AsKLi₂ (Pmmn) (temperature: 300) was studied in r2SCAN, where its κ_ph ∥ c (300 K, BTE, r2SCAN) equals 1.44 W m⁻¹ K⁻¹.
Within r2SCAN, AgCu₂P₇Sn (P2₁/m) (temperature: 300) is found to have a κ_ph ∥ c (300 K, BTE, r2SCAN) of 2.93 W m⁻¹ K⁻¹.
Within r²SCAN+rVV10, AgAl₄K₂NaS₈ (P2₁2₁2₁) (temperature: 300) is found to have a κ_ph ∥ c (300 K, BTE, r2SCAN) of 0.81 W m⁻¹ K⁻¹.
Within r²SCAN+rVV10, Al₂As₄SnZn (I4̄) (temperature: 300) is found to have a κ_ph ∥ c (300 K, BTE, r2SCAN) of 20.12 W m⁻¹ K⁻¹.
Within r²SCAN+rVV10, As₂InK₂Rb (Ibam) (temperature: 300) is found to have a κ_ph ∥ c (300 K, BTE, r2SCAN) of 0.70 W m⁻¹ K⁻¹.
Be₂SiO₄ (beryllium orthosilicate) (I4̄2d) (temperature: 300, grain: 20) was studied in r2SCAN, where its κ_ph ∥ c (300 K, BTE, r2SCAN) equals 84.28 W m⁻¹ K⁻¹.
Within r²SCAN+rVV10, Be₄GeTe₅ (P3m1) (temperature: 300) is found to have a κ_ph ∥ c (300 K, BTE, r2SCAN) of 2.51 W m⁻¹ K⁻¹.
Within r²SCAN+rVV10, CdP₂Si₇ (I4̄m2) (temperature: 300) is found to have a κ_ph ∥ c (300 K, BTE, r2SCAN) of 9.56 W m⁻¹ K⁻¹.
Within r2SCAN, Be2SnGeP4 (I-4) (temperature: 300) is found to have a κ_ph ∥ c (300 K, BTE, r2SCAN) of 35.73 W m⁻¹ K⁻¹ and a lattice thermal conductivity enhancement on isotopic purification at room temperature (r2SCAN) of 19.1 %.
ZnSnN2 (Pmc21) (temperature: 300, grain: 20) was studied in r2SCAN, where its κ_ph ∥ c (300 K, BTE, r2SCAN) equals 51.83 W m⁻¹ K⁻¹.
Within r2SCAN, Ge₃O₁₀Sr₄ (I4/mmm) (temperature: 300) is found to have a κ_ph ∥ c (300 K, BTE, r2SCAN) of 4.68 W m⁻¹ K⁻¹.
Be3WN4 (P-43m) (temperature: 300) was studied in r2SCAN, where its κ_ph ∥ c (300 K, BTE, r2SCAN) equals 54.47 W m⁻¹ K⁻¹.
AlBO₃ (aluminium orthoborate) (P6₃22) (temperature: 300, grain: 20) was studied in r2SCAN, where its κ_ph ∥ c (300 K, BTE, r2SCAN) equals 31.04 W m⁻¹ K⁻¹.
Within r2SCAN, Cs₄Ge₃Pb (P4̄3n) (temperature: 300) is found to have a κ_ph ∥ c (300 K, BTE, r2SCAN) of 0.21 W m⁻¹ K⁻¹.
As measured, BN (F-43m) has a thermal conductivity of 6 W/(cm K), or 600 W/(m K) (cubic, polycrystal). Within r²SCAN+rVV10, zincblende boron nitride (temperature: 300, grain: 2) is found to have a κ_ph ∥ c (300 K, BTE, r2SCAN) of 867.82 W m⁻¹ K⁻¹.
As measured, CdGeAs2 (I-42d) has a thermal conductivity of 4.8 W/(m K) (chalcopyrite, 300 K). chalcopyrite cadmium germanium diarsenide (temperature: 300, grain: 50) was studied in r2SCAN, where its κ_ph ∥ c (300 K, BTE, r2SCAN) equals 7.47 W m⁻¹ K⁻¹ and its bulk-normalised phonon thermal conductivity κ_ph/κ_ph,bulk at grain size d = 50 nm and T = 300 K (r2SCAN) equals 31 %.
Experimentally, ScBO3 (R-3c) has a thermal conductivity of 23 W/(m K) (along c, 300 K, absolute steady-state longitudinal heat flow). calcite-type ScBO3 (R-3c) (temperature: 300) was studied in r2SCAN, where its κ_ph ∥ c (300 K, BTE, r2SCAN) equals 17.13 W m⁻¹ K⁻¹.
Measurements on AlSb (F-43m) find a thermal conductivity of 0.56 W/(cm K). AlSb (aluminium antimonide) (F4̄3m) (temperature: 300) was studied in r²SCAN+rVV10, where its κ_ph ∥ c (300 K, BTE, r2SCAN) equals 56.25 W m⁻¹ K⁻¹.
Within r2SCAN, Be₄Sb₂SiTe₃ (I4̄m2) (temperature: 300) is found to have a κ_ph ∥ c (300 K, BTE, r2SCAN) of 33.85 W m⁻¹ K⁻¹ and a lattice thermal conductivity enhancement on isotopic purification at room temperature (r2SCAN) of 43.3 %.
MoNaO₂ (P1̄) (temperature: 300) was studied in r2SCAN, where its κ_ph ∥ c (300 K, BTE, r2SCAN) equals 6.85 W m⁻¹ K⁻¹.
ZnGeN₂ (zinc germanium dinitride) (Pmc2₁) (temperature: 300, grain: 20) was studied in r2SCAN, where its κ_ph ∥ c (300 K, BTE, r2SCAN) equals 73.02 W m⁻¹ K⁻¹.
HfO₄Sn (Pmmm) (temperature: 300, grain: 20) was studied in r2SCAN, where its κ_ph ∥ c (300 K, BTE, r2SCAN) equals 37.03 W m⁻¹ K⁻¹.
Within r²SCAN+rVV10, AsCsK (R3̄m) (temperature: 300) is found to have a κ_ph ∥ c (300 K, BTE, r2SCAN) of 0.56 W m⁻¹ K⁻¹.
Within r2SCAN, InS (indium(II) sulfide) (Pnnm) (temperature: 300) is found to have a κ_ph ∥ c (300 K, BTE, r2SCAN) of 8.74 W m⁻¹ K⁻¹.